Compound  Symmetry  Method  Remark  Result  measured
InSb2S4Cl  C2/m  RPBE  it relaxed far from the starting structure  length of lattice vector a 23.010 angstrom; lattice parameter b 3.922 angstrom; length of lattice vector c 15.038 angstrom; angle between the a and c axes 128.22 degrees  a = 19.877, b = 3.852, c = 11.484 Å (293 K, X-ray diffraction, on the paper's own axes)
hexagonal perovskite Ta4Ba5O15  -  rev-vdW-DF2  -  length of lattice vector a 5.801 angstrom; length of lattice vector c 11.831 angstrom  a = 5.789, c = 11.82 Å (298 K, powder X-ray diffraction)